Computed values

crystal  symmetry  case  functional  remark  result  expt.
magnesium tetraborate  P6<sub>1</sub>22, No. 178  -  r2SCAN+rVV10  -  atomic volume 7.6 Å³ per atom  -
Pb<sub>2</sub>SnGeTe<sub>4</sub>  Imma, No. 74  -  r2SCAN+rVV10  -  bulk modulus B 47 GPa  -
ScCoPdIn  P4/nmm, No. 129  double counting: fixed, bands: pbesol, kelvin: 600  PBEsol+DMFT at 600 K with a fixed double counting  -  relative DMFT spectral weight of the magnetic ions at the poorer gap edge (taken as 0 for no gap or a gap set by a wide band) 0.00 %  -
CsLiMgH<sub>4</sub>  Pm, No. 6  -  r2SCAN meta-GGA  -  mass density 2.62 g/cm^3; decomposition energy (negative if stable) 25 meV atom⁻¹; E<sub>coh</sub> 2.25 eV atom⁻¹  -
Ba<sub>2</sub>NiAlN<sub>3</sub>  P2<sub>1</sub>/c, No. 14  -  PET-OMat, harmonic, on a structure that the potential relaxed and DFT didn't  -  frequency of the softest zone-centre optic mode with a machine-learning interatomic potential (negative when imaginary) 32 1/cm; ω<sub>max</sub>(Γ) (MLIP, no LO-TO splitting) 850 1/cm; lowest phonon frequency at cell-doubling wavevectors from a machine-learning potential (negative if imaginary) 18 1/cm; imaginary soft-mode frequency from an ML potential (most negative value, 0 if none) 0 1/cm; highest phonon wavenumber calculated with a machine-learning force field 860 1/cm; mean phonon frequency ⟨ω⟩ (MLIP) 297 1/cm  -
Mn2MoGe  Fm-3m  no spin  r2SCAN meta-GGA  -  mass density 9.36 g/cm^3; E<sub>coh</sub> 3.86 eV atom⁻¹; density of states at the Fermi energy 0.331 per eV per atom  -
CrTa<sub>18</sub>Nb<sub>4</sub>WS<sub>16</sub>  Pm, No. 6  -  r2SCAN+rVV10  -  shear modulus 71 GPa; elastic modulus 179 GPa  -
AlHTe  Immm  -  r2SCAN+rVV10  -  total magnetic moment per atom 0.00 μB/atom  -
Zr2WO7  C2/m  -  r2SCAN+rVV10  -  total magnetic moment per atom 0.00 μB/atom  -
Ni3InIO8  R-3m  -  r2SCAN+U  -  atomic volume 14.1 Å³ per atom  -
titanium nitride  F-43m, No. 216  -  r2SCAN meta-GGA  -  atomic volume 12.0 Å³ per atom  TiN (Fm-3m): volume 9.49 Å³/atom (diffraction)
NaMnFeO5  Cmc21  -  HSE06 hybrid DFT  -  computed direct gap E<sub>g</sub>^dir 1.63 eV  -
titanium diantimonide  I4/mcm, No. 140  -  r2SCAN meta-GGA  -  computed band-gap energy 0.00 eV  -
β′-gadolinium molybdate(1 0 0) slab  -  -  r2SCAN meta-GGA  perhaps lowered by a distortion  E<sub>surf</sub> 0.63 J/m²  -
BaZrSnO<sub>5</sub>  R-3m, No. 166  -  r2SCAN meta-GGA  -  E<sub>form</sub> -2.90 eV atom⁻¹  -
SiO2  P6222  -  G0W0 from r2SCAN, before the exciton  -  computed E<sub>g</sub> (G0W0, no excitonic correction) 9.49 eV  -
Fe<sub>2</sub>Ru<sub>3</sub>RhSn<sub>2</sub>  Amm2, No. 38  -  r2SCAN meta-GGA  -  bulk modulus B 182 GPa  -
Ti2Co6NiSi3  P-3m1  -  r2SCAN meta-GGA  -  computed band-gap energy 0.00 eV  -
Bi<sub>2</sub>Zn<sub>2</sub>Mn<sub>3</sub>In<sub>4</sub>Te<sub>8</sub>  Pmm2, No. 25  -  r2SCAN+rVV10  -  bulk modulus B 35 GPa  -
SrCuAsF<sub>7</sub>  P6<sub>3</sub>mc, No. 186  -  r2SCAN meta-GGA  -  maximum local magnetic moment 0.75 μB; μ_0M_s 0.00 T; E(lowest non-FM order) − E(FM) -77 meV per magnetic atom  -
barium iodate(0001) slab  P-3, No. 147  -  r2SCAN meta-GGA  -  E<sub>surf</sub> 0.27 J/m²  -
TeO<sub>2</sub>F<sub>2</sub>  I4<sub>1</sub>md, No. 109  -  r2SCAN meta-GGA  -  E<sub>form</sub> -1.51 eV atom⁻¹  -
Co<sub>7</sub>Rh  Fm-3m, No. 225  -  r2SCAN meta-GGA  -  maximum local magnetic moment 2.03 μB; μ_0M_s 1.81 T; spin polarization ratio at the Fermi energy (absolute value) 58 %; E(lowest non-FM order) − E(FM) 153 meV per magnetic atom  -
LiSc<sub>2</sub>S<sub>3</sub>(10-12) slab  P-3m1, No. 164  -  r2SCAN meta-GGA  -  vacuum work function 3.32 eV  -
trigonal AgPb2Te2Tl  P3m1  -  HSE06 with spin-orbit coupling  -  computed band-gap energy 0.44 eV  -
CsRe2N5  P321  -  HSEsol  -  computed direct gap E<sub>g</sub>^dir 1.59 eV; mass density 6.27 g/cm^3; decomposition energy (negative if stable) 310 meV atom⁻¹  -
Rb<sub>12</sub>GaGe<sub>4</sub>VS<sub>18</sub>  Cm, No. 8  -  r2SCAN+rVV10  -  atomic volume 29.9 Å³ per atom  -
BaLa<sub>2</sub>O<sub>4</sub>  Fd-3m, No. 227  -  r2SCAN meta-GGA  -  atomic volume 20.6 Å³ per atom  -
La<sub>3</sub>Ru<sub>7</sub>  P321, No. 150  -  r2SCAN meta-GGA  -  E<sub>form</sub> -0.07 eV atom⁻¹  -
SrLa<sub>2</sub>CuO<sub>5</sub>  P4/mbm, No. 127  -  r2SCAN meta-GGA  -  mass density 6.35 g/cm^3; decomposition energy (negative if stable) 69 meV atom⁻¹; E<sub>coh</sub> 5.93 eV atom⁻¹  -
HgMnF<sub>4</sub>  I4<sub>1</sub>md, No. 109  -  a study of an altermagnet's splitting in HSE06 (with r2SCAN's k-mesh correction)  from a coarse k-mesh  average altermagnetic spin splitting (HSE06) 0.049 eV  -
LaHfO  Pmma, No. 51  -  r2SCAN+rVV10  -  E<sub>form</sub> -2.07 eV atom⁻¹  -